Computed values

tetragonal bismuth zinc titanate (space group I4mm, #107)
functional: HSE06+D3
calculated minimum direct energy gap: 3.92 eV
density: 8.12 g/cc
energy relative to the most stable decomposition products: 55 meV per atom

Ra2Fe2O5 (space group I4/mmm)
functional: r2SCAN meta-GGA
maximum local moment m_max: 3.54 μB
spontaneous magnetization: 0.00 T
ferromagnetic stabilization energy relative to the lowest competing magnetic order: -307.1 meV per magnetic atom

orthorhombic Mn₂OCl₂ (space group Fddd, #70), element: Mn
functional: r²SCAN+U+V
mean U_LR (r2SCAN): 5.03 eV
r2SCAN linear-response inter-site V averaged over the ligands: 0.27 eV

TaV₂ Laves phase (space group Fd3̄m, #227)
functional: r2SCAN meta-GGA
density: 10.50 g/cc
energy relative to the most stable decomposition products: 15 meV per atom
crystal binding energy relative to isolated atoms: 5.89 eV/atom
electronic DOS g(EF): 1.72 per eV per atom

triclinic iron(II) phosphite (space group P1̄, #2)
functional: r²SCAN+U
mean atomic volume: 12 Å³ per atom

grattarolaite (Fe₃O₃(PO₄)) (space group R3m, #160)
functional: r2SCAN meta-GGA
density: 4.07 g/cc
energy relative to the most stable decomposition products: 5 meV per atom
crystal binding energy relative to isolated atoms: 5.30 eV/atom
measured: density = 4.06 g/cm³ (single crystal, 298 K, X-ray diffraction)

K2Cu2GeS4 (space group C222)
functional: HSE06 hybrid DFT
heat of formation: -0.8 eV/atom

rhombohedral Rh₄GeTe₇ (space group R3, #146)
functional: optB86b-vdW
heat of formation: -0.4 eV/atom

LiBe4PSe3 (space group P3m1)
functional: r2SCAN meta-GGA
magnetization M: 0.0 μB/atom

triclinic PdSe₂Br₆ (space group P1̄, #2)
functional: HSE06 hybrid DFT
calculated band gap: 2.2 eV

monoclinic Ba₄Gd₂Co₂O₁₁ (space group C2, #5)
functional: r2SCAN meta-GGA
maximum local moment m_max: 6.77 μB
spontaneous magnetization: 0.15 T

tetragonal TlAgI₂ (space group I4/mcm, #140)
functional: HSE06 hybrid DFT
calculated band gap: 2.0 eV

cubic Mn₃CoSi (space group P2₁3, #198)
functional: DFT (PBE)
density: 7.31 g/cc
energy relative to the most stable decomposition products: 49 meV per atom
crystal binding energy relative to isolated atoms: 4.50 eV/atom
electronic DOS g(EF): 0.98 per eV per atom

orthorhombic lithium tetrahydroberyllate (space group Pnma, #62)
functional: r2SCAN meta-GGA
mean atomic volume: 8 Å³ per atom
measured: Li2BeH4 (P21/c): volume = 8.76 Å³/atom (293 K, diffraction)

Pa3UN6 (space group R3)
functional: DFT (PBE)
density: 10.95 g/cc
energy relative to the most stable decomposition products: 181 meV per atom
crystal binding energy relative to isolated atoms: 7.33 eV/atom
electronic DOS g(EF): 0.60 per eV per atom

tetragonal KSrBi (space group P4/nmm, #129)
functional: DFT (PBE)
heat of formation: -0.7 eV/atom

rhombohedral sodium tin trichloride (space group R3m, #160)
functional: r2SCAN meta-GGA
density: 2.48 g/cc
energy relative to the most stable decomposition products: 27 meV per atom
crystal binding energy relative to isolated atoms: 3.15 eV/atom

trigonal TaNbC (space group P3m1, #156)
functional: r2SCAN meta-GGA
magnetization M: 0.0 μB/atom

monoclinic Rb₂SiSeS₂ (space group C2/m, #12)
functional: r²SCAN+rVV10
mean atomic volume: 30 Å³ per atom

CsNiO2 (space group Cmce)
functional: r²SCAN+U
maximum local moment m_max: 1.78 μB
spontaneous magnetization: 0.00 T
ferromagnetic stabilization energy relative to the lowest competing magnetic order: -139 meV per magnetic atom

cubic perovskite barium bismuthate
functional: DFT (PBE)
magnetization M: 0.0 μB/atom

ReOCl3 (space group P42/mnm)
functional: r2SCAN meta-GGA
heat of formation: -1.1 eV/atom

trigonal Gd₃CCl₄ (space group P3m1, #156)
functional: r²SCAN+rVV10
heat of formation: -2.0 eV/atom

tetragonal Cs₂KSrF₅ (space group I4mm, #107)
functional: r2SCAN meta-GGA
calculated band gap: 5.6 eV